Calculated properties

MACE-MPA-0 (machine-learned potential) gives Ca3La6BC2Ge3 in C2/m, monoclinic a ΔHf of -0.3 eV per atom.

r2SCAN+rVV10 gives IrPt2PdSi4 in Pm an electronic DOS in a window of about ±0.2 eV centered on the Fermi energy of 0.218 states/eV per atom.

HSE gives Ga2CS in P-4m2, tetragonal (lattice parameters set to Al2CS values) a computed band-gap energy of 1.1 eV.

BEEF-vdW predicts that LaZnSi2 in P21/m, monoclinic (+1.5% uniaxial deformation along [100], cell otherwise fixed) has an electronic DOS in a window of about ±0.2 eV centered on the Fermi energy of 0.374 states/eV per atom, a strain energy Es of 1.314 meV atom⁻¹ and a stress along the uniaxial loading direction (positive for tension) of 1.466 GPa.

GGA-PBEsol gives BaPb3 in R-3m, rhombohedral (+2.25% uniaxial deformation along [0001], cell otherwise fixed) an electronic DOS in a window of about ±0.4 eV centered on the Fermi energy of 0.509 states/eV per atom and a stress along the uniaxial loading direction (positive for tension) of 1.492 GPa.

revTPSS predicts that NiO in Fm-3m, cubic (remark: not the ground state) has a volume of 9 Å3/atom. Experimentally, NiO (Fm-3m) has a volume of 9.08 Å³/atom (diffraction).

HSE gives MnGa2Se4 in I-4, tetragonal (↑↓↑↓ spin order) a computed band-gap energy of 2.6 eV. Experiment gives MnGa2Se4 (defective chalcopyrite, I-4) a band gap of 2.67 eV (single crystal, 0 K, temperature-dependent optical absorption).

vdW-DF-cx gives C4H12I4N2 in P-1 (at 8 GPa) a volume of 11 Å3/atom. Measurements on C4H12I4N2 (P-1) at ambient pressure find a volume of 14.74 Å³/atom (295 K, diffraction).

SevenNet-l3i5 (machine-learned potential) gives MgCd2Sn2S5 in R-3m a frequency of the lowest Γ-point optical mode (negative values denote imaginary frequencies) of 41.26 cm^-1.

HSE06+BSE gives rock salt AlN an index of refraction at 589 nm (excitons included) of 2.363. Experimentally, AlN (phase not stated) has a refractive index of 2.2 (single crystal, approximate, nearly constant over 400-600 nm).

HISS gives Eu2MgZnAl6 in C222, orthorhombic (+1.5% (100) biaxial strain) a volume of 22 Å3/atom.

GGA-PBEsol predicts that Co4SnGe in Pmc21, orthorhombic has an electronic DOS in a window of about ±0.4 eV centered on the Fermi energy of 1.193 states/eV per atom, a spin polarization near EF of -35.79 % and a maximum local spin moment of 0.816 Bohr magnetons.